First-principles data

Crystal  Symmetry  System  Theory  Result  measured
C₁₆H₆F₄N₂O₂  P2₁/c  -  r²SCAN+D3(BJ)  mean atomic volume 10.0 Å³ per atom  volume = 10.29 Å³/atom (100 K, diffraction)
LiNi₂Al  P4/mmm  fixed MgNi₂Al cell  DFT-LDA  calculated E_gap 0.00 eV  -
Cr₃Mo₃Si₂  R3̄  uniaxial [11̄00] strain of -1%  CHGNet 0.3.0 (machine-learned potential)  strain energy 0.656 meV atom⁻¹; uniaxial stress (tension positive) -1.599 GPa  -
La2TiN2Se2  I4/mmm  on the lattice of La2ZrN2Se2  HSE12  calculated E_gap 1.21 eV  -
Ca₂TeF₂  P3̄m1  (112̄0) biaxial strain, ε∥ = -1.5%, ε⊥ = 0  DFT (PBEsol)  calculated smallest direct gap 1.476 eV  -
Ag₃GeS₄  Pmn2₁  -  LDA+SOC  D(E) averaged from about 0.4 eV below to about 0.4 eV above EF 0.589 states/eV per atom  -
AgLi2IrH6  P-3m1  +0.5% biaxial strain in the (0001) plane  PET-MAD-S 1.6+D3(BJ) (machine-learned potential)  mean atomic volume 10.1 Å³ per atom  -
Co₄Mn₃Fe  Im3̄m  -  r2SCAN meta-GGA  second-order elastic constant C13 146.9 GPa; second-order elastic constant C33 326.6 GPa; second-order elastic constant C44 142.7 GPa; highest spin magnetic moment among all atomic sites 3.073 μ_B; Poisson's ratio (Voigt–Reuss–Hill average) 0.259; longitudinal sound velocity vl (polycrystalline) 6.644 km/s  -